Calculated properties

CaK2C2O6 [R-3m, no. 166]
functional: DFT-r2SCAN
remark: doubtful
hole effective mass (harmonic mean over directions): 2.293 m0

quartz (SiO2) [P3221, no. 154]
functional: DFT-PBE
V/N: 13.3 Å³/atom
measured: volume = 12.58 Å³/atom (diffraction)

CsCl-type AgLi
functional: DFT-PBE
ΔEf: -0.22 eV per atom

Ru2BiAsO6 [R3, no. 146]
functional: MACE-MPA-0 (machine-learned potential)
remark: doubtful: it relaxed to a cell whose proportions differ from the given one's by over 8%
V/N: 12.8 Å³/atom

TiHfCaBaO6 [I-4, no. 82]
functional: PET-OMAD-S+D3(BJ) (machine-learned potential)
V/N: 12.4 Å³/atom

Sc3In2N5 [I4/mmm], -0.75% biaxial strain in the (110) plane
functional: DFT-PBEsol
lattice strain Δd/d0 of the (110) planes: 0.534 %

PbCl2 [Fm-3m, no. 225]
functional: DFT-r2SCAN
V/N: 28.5 Å³/atom
measured: PbCl2 (Pnma): volume = 25.91 Å³/atom (diffraction)

Al2GaScO6 [R3, no. 146]
functional: DFT-PBE
V/N: 9.9 Å³/atom

MnHfP [Pnma, no. 62]
functional: DFT-PBE
magnetic moment: 0.63 μB per atom
measured: saturation moment per atom = 0.6667 μB (orthorhombic TiNiSi-type, 2 K, magnetometry)

Pb2SeTe [P4/mmm], +1.5% uniaxial strain along [110], other dimensions held
functional: GFN1-xTB (tight binding)
energy difference ΔE with respect to the unstrained lattice: 5.693 meV per atom
tension-positive uniaxial stress: 4.156 GPa

Ni3CoGeSi [P3m1, no. 156]
functional: PET-OMat-S (machine-learned potential)
V/N: 11.3 Å³/atom

Ta2O5 [Cmmm], +2% uniaxial strain along [010]
functional: CHGNet 0.3.0 (machine-learned potential)
V/N: 14.2 Å³/atom
measured: unstrained Ta2O5 (Pmmm): volume = 12.73 Å³/atom (diffraction)

PtNi3GeSi3 [Pm]
functional: DFT-PBE
V/N: 13.4 Å³/atom

AlAg2Li [P4/mmm, no. 123]
functional: DFT-PBE
B0: 68 GPa

WZ GaAs
functional: GFN1-xTB (tight binding)
Hill shear modulus: 29.52 GPa
Hill-averaged Young's modulus: 75.09 GPa
elastic constant C11: 97.96 GPa
elastic constant C12: 37.30 GPa
elastic constant C13: 26.57 GPa
elastic constant C33: 117.0 GPa
measured: GaAs (F-43m): shear modulus = 46.6 GPa, Young's modulus = 116 GPa

B2 AlRh [Pm-3m]
functional: DFT-PBEsol
mass density: 8.216 g/cm^3
mean nearest-neighbour (NN) spacing: 2.574 Å
length of lattice vector a: 2.972 Å
average distance from the Rh site to its 14 nearest neighbors: 2.744 Å
measured: density = 8.1 g/cm³ (X-ray), a = 2.986 Å (CsCl type)